Computed values

Compound  Symmetry  Method  Computed band gap [eV]  experiment
half-Heusler LiZnAs  F-43m  r²SCAN  1.22  band gap = 1.51 eV
Rb2TiH6  Fm-3m  HSE  3.57  -
Ca2Y2S5  C2/m  GGA-PBE  1.53  -
LiZr2N3  Immm  r²SCAN  1.03  -
BeCN2  I-4m2  HSE  5.01  -
Na7BaUP  P4/nmm  r²SCAN  0.00  -
Fe2IrPt  P4/mmm  GGA-PBE  0.00  -
thortveitite-type chromium(II) diphosphate  -  r²SCAN  1.98  -
gamma-lithium iron(III) oxide  -  HSE  3.43  -
tribarium tungstate  Fm-3m  r²SCAN  3.14  -
ZrNF  P21/c  HSE  3.29  -
CuNi2(HPO4)2(OH)2  P21/c  HSE  4.04  -
HfAuAl  Pnma  HSE  0.00  -
LiCuS  F-43m  DD-r²SCANH with spin-orbit coupling  2.53  LiCuS (phase not stated): optical gap = 2.5 eV (forbidden direct transition assumed, sputtered film, optical transmission and reflection)
K7As3  R3m  HSE  0.36  -
Na3BO3  R-3c  HSE  3.94  -
Ni2BeSi  Fm-3m  r²SCAN  0.00  -
RbHgScF6  Amm2  HSE  4.53  -
YPtAs  P-62m  r²SCAN  0.00  -
K2NaAlAs2O6  P-3m1  r²SCAN  3.82  -
Rb2Cu2TiS4  P42/mcm  HSE  2.63  band gap = 2.19 eV (optical absorption)
BaAl4S7  Cmm2  r²SCANh  3.49  -
Li2MgTiO4  P4/nmm  GGA-PBE  2.17  -
cubic potassium trifluorozincate  -  HSE  6.36  -